First-principles data

compound  space group  case  measured  functional  remark  result
RbFeZnAs2  I-4m2, no. 119  -  -  DFT-HSE06  -  maximum on-site magnetic moment 3.57 μ_B; magnetic polarization J 0.00 T
PbScO2F  P4/mmm, no. 123  -  -  DFT-r2SCAN  -  formation energy per atom -2.78 eV per atom
Rb2Ni3Se4  Fmmm, no. 69  -  -  DFT-HSE06  -  theoretical minimum direct band gap 2.07 eV
matlockite-type lead fluorobromide  -  -  -  HSE06 with spin-orbit coupling  -  valley splitting at the valence band maximum (HSE06) 0.000 meV
SnPoF6  Fm-3m, no. 225  -  -  DFT-r2SCAN  -  volume 23.1 Å³/atom
Mg3SnTe  P3m1  -  -  r²SCAN+rVV10  -  ρ_calc 3.79 g/cc; formation energy with respect to competing phases 121 meV/atom; cohesion energy 2.73 eV per atom
Rb2Sn2O3  R-3m, no. 166  -  -  DFT-r2SCAN  without LO-TO splitting  maximum zone-center phonon frequency (no LO-TO splitting) 697 cm⁻¹
BaTeI  P4/nmm, no. 129  -  -  r²SCAN+rVV10  -  volume 38.5 Å³/atom
CaNiIn4  Cmcm  -  volume 22.13 Å³/atom (diffraction)  DFT-r2SCAN  -  volume 22.4 Å³/atom
Ti3Os2BeGa3  P-62m  -  -  DFT-r2SCAN  -  ρ_calc 9.42 g/cc; formation energy with respect to competing phases 144 meV/atom; cohesion energy 5.19 eV per atom; N(E_F) 0.39 per eV per atom
K2Se2 (potassium diselenide)  Cmce, no. 64  -  -  r²SCAN+rVV10  -  formation energy with respect to competing phases 26 meV/atom
LiNbPtZn  F-43m, no. 216  -  -  DFT-HSE06  -  theoretical band gap E_g 0.91 eV
LaAl3Br12  P3121, no. 152  -  -  r²SCAN+rVV10  -  total magnetic moment per atom 0.00 μB per atom
Ti3Ru2CuSb3  Imm2, no. 44  -  -  DFT-r2SCAN  -  total magnetic moment per atom 0.00 μB per atom
AuScS2  P63/mmc, no. 194  temperature: 300  -  r²SCAN+rVV10  -  phonon thermal conductivity κ_ph in the direction where it is highest, from the Boltzmann equation with r2SCAN at 300 K 7.19 W/(m·K); lowest directional κ_L at 300 K (r2SCAN, phonon BTE) 6.26 W/(m·K); lattice thermal conductivity anisotropy ratio κ_max/κ_min at 300 K (BTE, r2SCAN) 1.15; isotropic average of the lattice thermal conductivity tensor at 300 K without isotopic disorder (phonon Boltzmann equation, r2SCAN meta-GGA) 6.59 W/(m·K); mean phonon Γ/ω at 300 K (r2SCAN BTE) 2.0 %; wave-like tunneling fraction of the lattice thermal conductivity at 300 K from the Boltzmann transport equation with r2SCAN 2 %
Na3VO4 (sodium orthovanadate)  P-43m, no. 215  -  -  DFT-r2SCAN  -  electronic contribution to the dielectric constant 2.57; frequency of the lowest Γ-point optical mode 131 cm⁻¹; wavenumber of the highest vibrational mode at the Brillouin zone center with TO–LO splitting 884 cm⁻¹
LiCu2Si  Fm-3m, no. 225  -  -  DFT-r2SCAN  -  ρ_calc 5.81 g/cc; cohesion energy 3.72 eV per atom; N(E_F) 0.22 per eV per atom
Na5CaSnSb  Pmm2, no. 25  -  -  r²SCAN+rVV10  -  formation energy per atom -0.47 eV per atom
Cu2GeS3 (copper germanium sulfide)  Cmc21, no. 36  -  -  the Wannier-Mott model (on r²SCAN's masses and permittivity)  -  exciton Bohr radius (Wannier-Mott model) 42.4 angstrom; Wannier–Mott exciton Rydberg energy Ry* 0.018 eV
YSeF (yttrium fluoroselenide)  Pnma, no. 62  -  -  DFT-HSE06  -  theoretical minimum direct band gap 4.15 eV
Cs2YF5  P4/mmm, no. 123  -  -  DFT-HSE06  -  theoretical band gap E_g 8.19 eV
WTeO6  R-3, no. 148  -  -  DD-r²SCANH with spin-orbit coupling  -  theoretical band gap E_g 3.92 eV
Mo3CoB3  Cmcm, no. 63  -  -  DFT-r2SCAN  -  volume 10.2 Å³/atom
Rb2PdC2  P-3m1, no. 164  -  optical gap 2.77 eV (at the absorption edge's inflection point, at an unstated temperature, by diffuse reflectance, on a powder)  DFT-r2SCAN  -  theoretical band gap E_g 1.73 eV